Computed values

We ran evGW0@r2SCAN on ordered In0.5Al0.5As [P3m1, trigonal] (-3% equibiaxial strain in (11-20), other strain components zero) and found that its calculated smallest direct gap is 1.915 eV. Experimentally, CsVCl3 (P63/mmc) has an ordered moment of 1.97 μB (for V, neutron diffraction). When CsVCl3 [P63/mmc] is calculated with HSE06 (remark: doubtful: the run may have ended in a false, metastable or unconverged electronic or spin state), the largest spin moment on one atom is 2.092 μB. When Mn2HgS2Te [Imm2, orthorhombic] is calculated with PBEsol (remark: not the ground state), the volume is 24.9 Å³ per atom. We ran r²SCAN on K2CdGe [Cmcm, orthorhombic] (at 1 gigapascals) and found that its volume is 31.9 Å³ per atom. When L12 TiCo3 is calculated with r²SCAN (remark: doubtful), the net magnetic moment is 0.70 μB per atom. We ran LDA on D022 NbAl3 [I4/mmm, tetragonal] (biaxially strained by +1% in the (110) plane) and found that its density of states within about 0.2 eV of the Fermi level is 0.164 states/eV per atom, its mean Fermi velocity is 2.927 10⁵ m/s, its energy relative to the unstrained cell is 3.199 meV/atom and its mean in-plane stress, positive in tension is 3.382 GPa. When PuSb (Fm-3m) is measured, the formation enthalpy is -150 kJ/mol (298 K). We ran PBEsol on PuSb [Pm-3m, cubic] and found that its formation energy is -0.71 eV per atom. We ran HSE06 on PbZnSnS3 [P3m1, trigonal] (with the lattice vectors of PbCdSnS3) and found that its calculated band gap is 0.74 eV. When MgCd2Te3 [Cc, monoclinic] (+1% axial strain in the [010] direction) is calculated with HSE06, the calculated smallest direct gap is 2.051 eV, the hole mass (harmonic mean over directions) is 0.299 m_e, the energy relative to the unstrained cell is 0.386 meV/atom and the uniaxial stress, positive in tension is 0.392 GPa. We ran PBEsol on Pt5Al6 [Immm, orthorhombic] and found that its formation energy is -0.93 eV per atom. We ran HSE06 on BaLaFeTaO6 [I-4, tetragonal] and found that its largest spin moment on one atom is 3.707 μB. We ran PBEsol on Hf6NiGa2 [P-62m, hexagonal] (-0.5% axial strain in the [0001] direction) (remark: doubtful) and found that its energy relative to the unstrained cell is 0.250 meV/atom. We ran CHGNet 0.3.0 (machine-learned potential) on anti-ThCr2Si2-type Gd2BiO2 (biaxially strained by +2% in the (001) plane) and found that its volume is 21.3 Å³ per atom. We ran SCAN on ZrPtSn2S8 [C2/m, monoclinic] and found that its calculated smallest direct gap is 1.115 eV. We ran rVV10 on β-O [R-3m, rhombohedral] (remark: doubtful) and found that its hole mass (harmonic mean over directions) is 4.078 m_e. We ran PBEsol on Cd6SnS3Se4 [Cm, monoclinic] (with the lattice vectors of Pb6SnS3Se4) and found that its mean distance to the nearest neighbour is 2.615 Å and its mean distance from the Cd site to its 6 nearest neighbours is 2.986 Å.